Calculated properties

monoclinic Sr2BiTaO6 in #14, start: r²SCAN by G0W0@r2SCAN → least direct gap by G0W0 from r2SCAN 4.02 eV, excess of the least direct gap over the band gap by G0W0 from r2SCAN 0.13 eV
trigonal Hg3HfSe2F6 in #164 by G0W0@r2SCAN → least direct gap by G0W0 from r2SCAN 4.58 eV, excess of the least direct gap over the band gap by G0W0 from r2SCAN 0.41 eV
wurtzite-derived CdGeN2 by G0W0@r2SCAN → least direct gap by G0W0 from r2SCAN 2.32 eV, excess of the least direct gap over the band gap by G0W0 from r2SCAN 0.04 eV
triclinic Pb(SCN)Cl in #2, start: r²SCAN by G0W0@r2SCAN → least direct gap by G0W0 from r2SCAN 4.52 eV, excess of the least direct gap over the band gap by G0W0 from r2SCAN 0.11 eV
orthorhombic SrHfS3 in #62, start: r²SCAN by G0W0@r2SCAN → least direct gap by G0W0 from r2SCAN 1.84 eV, excess of the least direct gap over the band gap by G0W0 from r2SCAN 0.00 eV
2H-PbI2, start: r²SCAN by G0W0@r2SCAN → least direct gap by G0W0 from r2SCAN 3.46 eV, excess of the least direct gap over the band gap by G0W0 from r2SCAN 0.00 eV [experiment: band gap 2.52 eV (bulk crystal)]
stibiotantalite (TaSbO4), start: r²SCAN by G0W0@r2SCAN → least direct gap by G0W0 from r2SCAN 4.73 eV, excess of the least direct gap over the band gap by G0W0 from r2SCAN 0.04 eV [experiment: band gap 3.7 eV (powder, diffuse reflectance)]
triclinic CsSb(CO3)F2 in #2 by G0W0@r2SCAN → least direct gap by G0W0 from r2SCAN 7.15 eV, excess of the least direct gap over the band gap by G0W0 from r2SCAN 0.10 eV